1. Sc₂Nb₆AsP₃ (Amm2): DFT-r2SCAN D(E) averaged from about 0.4 eV below to about 0.4 eV above EF 0.476 states/eV per atom
2. Zr₂PdMn₃Al₂ (P3m1): HSEsol magnetic moment per atom 1.31 μB/atom
3. PtCu₃ (P4/nmm): DFT-PBEsol average volume per atom 12.3 Å3/atom
4. Bi₂O₃ (P31c), -1.2% biaxial strain in the (0001) plane: MACE-MPA-0 (machine-learned potential) average volume per atom 16.7 Å3/atom [measured: unstrained Bi2O3 (P-421c): volume = 16.91 Å³/atom (diffraction)]
5. PbSnS₃ (Pm3̄m), at 12 GPa: DFT-r2SCAN a-axis lattice constant 4.757 Å, ρ_calc 6.510 g/cm3, average nearest-neighbor distance ⟨dNN⟩ 2.576 Å, average of the 12 shortest interatomic distances from the Pb site 3.364 Å [measured: PbSnS3 (orthorhombic, Pnma) at ambient pressure: density = 6.01 g/cm³ (calculated from X-ray cell)]
6. ZrHfPd₂Si₄ (Pm): PET-OMAD-S (machine-learned potential) formation energy per atom -0.58 eV/atom
7. C₇H₅Br₂NO₂ (P1̄), +3% uniaxial strain along [001], other dimensions held: MN12-SX theoretical minimum direct energy gap 3.834 eV
8. Ta₄TiNbFe₂ (P4/mmm): DFT-HSE06 magnetic moment per atom 0.13 μB/atom
9. AlB2 (P6/mmm), +1% uniaxial strain along [1-100]: DFT-HSE06 D(E) averaged from about 0.2 eV below to about 0.2 eV above EF 0.106 states/eV per atom, strain energy Es 1.490 meV/atom, applied uniaxial stress (σ > 0 for tension) 5.909 GPa
10. Na₂BiSbO₄ (C2): DFT-r2SCAN electron band mass 0.40 m_0
11. Sn₄Pb (P3̄m1), on the lattice of In4Pb: DFT-PBEsol D(E) averaged from about 0.2 eV below to about 0.2 eV above EF 0.518 states/eV per atom
12. GaAs (P6₃/mmc): DFT-r2SCAN D(E) averaged from about 0.2 eV below to about 0.2 eV above EF 0.386 states/eV per atom, average vF 8.346 10⁵ m/s
13. FeCu2Ga (P4/mmm): DFT (LDA) D(E) averaged from about 0.2 eV below to about 0.2 eV above EF 0.417 states/eV per atom, average vF 3.366 10⁵ m/s, spin polarization near EF -31.38 %, GH 81.59 GPa, Young's modulus (Voigt–Reuss–Hill average) 214.2 GPa, elastic constant C11 253.1 GPa
14. YSc₂Ge₄ (Immm): DFT (LDA) D(E) averaged from about 0.2 eV below to about 0.2 eV above EF 0.405 states/eV per atom
15. gamma-TiAl (P4/mmm): PET-OMat-S (machine-learned potential) (remark: without LO-TO splitting) ω_max(Γ) 291 cm-1
16. PtRu₂NiGe₄ (Pm): SOGGA11 average volume per atom 15.4 Å3/atom